DFT results

Crystal & Space group & Case & Method & Remark & Result & experiment \\
\hline
Hf5N6Ti & P-6m2, No. 187 & vanadium replacing Ti, 1 out of 4 & r2SCAN & - & lattice parameter along the a axis 3.109 Å; unit-cell edge length c 16.13 Å; mean dopant-site bond length (CN = 6) 2.186 Å; relative change in volume per atom -0.337 % & - \\
AgBiIn4 & Pm, No. 6 & Pb replacing In (PbIn) (site 3 of 4), 6.25% Pb-doped & HISS & - & D(E) averaged from about 0.4 eV below to about 0.4 eV above EF 0.343 states/eV per atom & - \\
(10-10) BaInPd surface & P-62m, No. 189 & d_slab = 13.4 Å & PBEsol & - & surface formation energy 0.66 J m⁻² & - \\
ZrCoC & P-62m & neutral C interstitial, 27-atom cell & HSEsol & - & D(E) averaged from about 0.4 eV below to about 0.4 eV above EF 0.198 states/eV per atom; spin polarization near EF 48.58 %; net magnetic moment of the simulation cell (spin only) 10.07 Bohr magnetons; largest atomic spin magnetic moment 1.521 Bohr magnetons & - \\
CaInVF6 & P312 & neutral Li interstitial, 27-atom cell & PBEsol & - & largest atomic spin magnetic moment 1.873 Bohr magnetons & - \\
Hf3Te2 & I4/mmm, No. 139 & S replacing Te (STe), 25% S-doped & SOGGA11 & - & D(E) averaged from about 0.4 eV below to about 0.4 eV above EF 0.482 states/eV per atom & - \\
Br4Cs2I2Sn & I4/mmm, No. 139 & - & HISS & - & theoretical bandgap 2.30 eV & Br4Cs2I2Sn (alloy, Fm-3m): band gap = 1.63 eV (film, from diffuse reflectance spectra) \\
Ni7Si & Fm-3m, No. 225 & Al replacing Si (AlSi), 1 out of 4 & r2SCAN & - & D(E) averaged from about 0.4 eV below to about 0.4 eV above EF 0.911 states/eV per atom; net magnetic moment of the simulation cell (spin only) 15.05 Bohr magnetons; largest atomic spin magnetic moment 0.846 Bohr magnetons & - \\
(110) anatase O2Ti surface & I41/amd, No. 141 & d_slab = 5.3 Å & LDA & - & theoretical minimum vertical band gap 2.816 eV & bulk O2Ti (anatase, I41/amd): smallest direct gap = 3.5 eV \\
Ag4AlMg3 & R-3m, No. 166 & neutral Al-on-Ag antisite defect (AlAg) (next to 6 Ag, 1 Al and 7 Mg), calculated in a cell of 32 atoms & r2SCAN & doubtful: the result may have an error that comes from the set-up or the analysis & average nearest-neighbor outward relaxation at the defect site 0.008 Å & - \\
Al2OY6 & Fm-3m, No. 225 & - & SevenNet-0 (machine-learned potential) & - & E_f -0.83 eV atom⁻¹ & - \\
Cu3Ni3Ti2 & R32, No. 155 & neutral interstitial B (B_i), relative to the pure elements, supercell of 32 atoms & LDA & doubtful: it includes the strain energy of another functional's geometry & defect formation energy 0.40 eV & - \\
AlFe2W & P4/mmm, No. 123 & - & EAM (force field) & without LO-TO splitting & highest phonon wavenumber at q = 0 (without LO–TO splitting) 276 1/cm & - \\
HfO8Zr3 & Pmm2, No. 25 & neutral O vacancy (VO) (site 1 of 6), relative to the pure elements, supercell of 24 atoms & PBEsol & doubtful & defect formation energy 6.21 eV & - \\
C6Hf2Ta3V & P3m1, No. 156 & Sc replacing Hf (Sc_Hf) (site 2 of 2), 1 out of 8 & r2SCAN+SOC & doubtful: it includes the strain energy of another functional's geometry & ΔE_sub 0.20 eV & - \\
O3SeSr & Pnma, No. 62 & Sb replacing Se (SbSe), 25% Sb-doped & r2SCAN & doubtful & net magnetic moment of the simulation cell (spin only) 0.200 Bohr magnetons; largest atomic spin magnetic moment 0.039 Bohr magnetons & - \\
Cu7GaSi2 & I4/mmm, No. 139 & - & r2SCAN+SOC & - & D(E) averaged from about 0.2 eV below to about 0.2 eV above EF 0.276 states/eV per atom & - \\
(10-10) Al2Mo3W3 surface & R32, No. 155 & d_slab = 10.1 Å & r2SCAN & - & D(E) averaged from about 0.2 eV below to about 0.2 eV above EF 0.687 states/eV per atom & - \\
(11-20) Co2NiPd3 surface & P3m1, No. 156 & d_slab = 6.6 Å & PBEsol & - & theoretical bandgap 0.00 eV & - \\
Cd4MgSeTe4 & Cm, No. 8 & - & DSH & - & theoretical widest band gap in the vicinity of the Fermi level 1.985 eV; theoretical highest occupied to lowest unoccupied eigenvalue gap 1.985 eV & - \\
MgSn2O5 & Cmc21 & Cl substituting for O (site 5 of 5), 10% Cl & r2SCAN & - & lattice parameter along the a axis 3.924 Å; lattice parameter b 10.54 Å; unit-cell edge length c 11.20 Å; mean dopant-site bond length (CN = 3) 2.643 Å; relative change in volume per atom 11.12 % & - \\
La5NO2Se4 & C2/m, No. 12 & - & r2SCAN & doubtful & conduction-band effective mass 1.46 m0 & - \\
(100) O4SnV surface & I41md, No. 109 & d_slab = 9.8 Å & PBEsol & - & net spin moment 0.07 Bohr magnetons per atom & - \\
BaH4O2I2 & C2/c & S substituting for I, 1 in 8 & r2SCAN & doubtful: the result may have an error that comes from the set-up or the analysis & largest atomic spin magnetic moment 0.569 Bohr magnetons & - \\
BiBr6KNa2 & R3, No. 146 & Zn replacing Na (ZnNa) (site 2 of 2), 1 out of 6 & HSE06 & - & ΔE_sub 3.29 eV & - \\
(100) Cd4SeTe4Zn surface & I-4m2, No. 119 & d_slab = 4.5 Å & PBEsol & - & theoretical minimum vertical band gap 1.774 eV & - \\
N2SrTi & - & (100) thin film, ~10 Å thick, outermost Ti replaced by Zr & HISS+SOC & - & electron affinity (EA) 1.14 eV & - \\
chalcopyrite CuGaSe2 & I-42d & Ni substituting for Ga, 1 in 10 & PBE0 & - & largest atomic spin magnetic moment 1.434 Bohr magnetons & - \\
GaSc2Zn & Fm-3m, No. 225 & - & PBEsol & - & V/N 18.0 Å^3/atom & - \\
AlGaNP & P3m1, No. 156 & - & PET-OMat-S (machine-learned potential) & - & bulk modulus 99 GPa & - \\
RhNi4CuAl6 & Amm2 & neutral H interstitial, 24-atom cell, from the pure elements & optB86b-vdW & doubtful: it includes the strain energy of another functional's geometry & defect formation energy 0.85 eV & - \\
chalcopyrite-type GeP2Zn & - & Re replacing Ge (ReGe), 1 out of 8 & HSE06 & - & ΔE_sub 1.73 eV & - \\